- ordered ZnSe0.5Te0.5 (P-4m2, No. 115): Stillinger-Weber (force field) (remark: without LO-TO splitting) highest optical phonon frequency at Γ 314 cm⁻¹
- InBN2 (P-6m2, No. 187), in the GaBN2 lattice: r2SCAN computed band gap 0.00 eV
- ordered Sn0.125Ge0.75Si0.125 (R3m, No. 160), under biaxial strain of +1% in the (11-20) plane: GFN1-xTB (tight binding) volume 25.3 Å^3/atom
- Pt3GeSi (Cmcm, No. 63), (001)-plane biaxial strain: -3%, cell clamped out of plane: PBE (remark: doubtful) DOS within ~0.2 eV of EF 0.319 states/eV per atom, total energy per atom referenced to zero strain 37.19 meV/atom
- anatase TiO2, uniaxially strained by -1.5% along [001]: PBE (remark: without LO-TO splitting) highest optical phonon frequency at Γ 596 cm⁻¹ [experiment: unstrained TiO2 (anatase, I41/amd): highest zone-centre phonon = 639 cm⁻¹ (powder, Raman)]
- La4AgAlSn2 (C2/m): LDA DOS within ~0.2 eV of EF 0.715 states/eV per atom
- GeSi2N4 (P2_1/m, No. 11), under biaxial strain of +1% in the (010) plane: PBEsol computed minimum direct band gap 3.536 eV
- CaHfS3 (P3m1, No. 156), in the SrHfS3 lattice: PBEsol lowest ω_opt(Γ) (< 0 if imaginary) 92.93 cm⁻¹
- AgNaCl2 (R-3m, No. 166): GW (G0W0@PBE) computed minimum direct band gap 4.565 eV
- HfCl4 (P2/c, No. 13), uniaxially strained by -0.5% along [001]: PET-OMAD-S+D3(BJ) (machine-learned potential) volume 25.3 Å^3/atom [experiment: unstrained HfCl4 (P2/c): volume = 27.35 Å³/atom (diffraction)]
- BaCl2 (Pnma, No. 62): PBEsol (remark: without LO-TO splitting) highest optical phonon frequency at Γ 205 cm⁻¹
- Janus SnSSe: LDA (remark: doubtful: it includes the strain energy of another functional's geometry) relative total energy (Cc phase taken as zero) -142.7 meV/atom
- ordered Zr0.25Ti0.75O2 (P-4m2, No. 115), under biaxial strain of -1.2% in the (001) plane: PBE total energy per atom referenced to zero strain 3.026 meV/atom, average in-plane stress (tensile positive) -3.083 GPa
- HfTi3O8 (C2/m), +1.5% shear strain between [100] and [010]: CHGNet 0.3.0 (machine-learned potential) total energy per atom referenced to zero strain 0.683 meV/atom, τ_shear 1.319 GPa
- Ta2Al3 (P4/m, No. 83), in the Ta2Ga3 lattice: PET-OMat-S (machine-learned potential) C44 99.71 GPa
- Ga2AlAs3 (Imm2, No. 44), uniaxially strained by +1% along [010]: PBE+D4 total energy per atom referenced to zero strain 0.761 meV/atom, σ (uniaxial, tension positive) 1.068 GPa
- MnCr2O4 (F-43m, No. 216), in the MnAl2O4 lattice: PBEsol electron effective mass m* 1.17 m_0
- ordered Hf0.5Zr0.5O2 (Pc, No. 7), uniaxially strained by +2.4% along [010]: PBEsol unit-cell parameter a 4.994 Å, unit cell dimension b 5.363 Å, unit-cell edge length c 5.030 Å, density 8.226 g/cm3, avg. NN distance rNN 2.062 Å, shortest Hf–neighbor distance in the first coordination shell 2.038 Å
- InGaSeTe (R3m, No. 160): HSE06@PBE computed band gap 0.86 eV
- InBiS2 (P-6m2, No. 187): PBE lowest ω_opt(Γ) (< 0 if imaginary) -55.79 cm⁻¹
- Ge2SbGaTe5 (P3m1, No. 156), under biaxial strain of -1% in the (0001) plane: rev-vdW-DF2 ε⊥ (normal to the (0001) plane) 1.220 %
- In2AlN3 (I-4m2, No. 119): r2SCAN electron effective mass m* 0.12 m_0
- Co2InAsO6 (R3, No. 146): PBE+U unit-cell parameter a 5.225 Å, unit-cell edge length c 13.86 Å
- Nb2SeC (Imm2): r2SCAN computed band gap 0.00 eV